Computed values

rock-salt zinc oxide(110) slab in Fm-3m, cubic, 9.1 Å film
functional: PBE+D3(BJ)
remark: doubtful: the gap is so narrow that the bands may be crossed or inverted
computed minimum vertical band gap: 0.029 eV
measured: bulk ZnO (P63mc): band gap 3.28 eV (powder, 300 K, photoluminescence)

Ca3S2Se in P-6m2, (11-20) surface, 8.0 Å film
functional: HSE06@PBE
computed minimum vertical band gap: 3.201 eV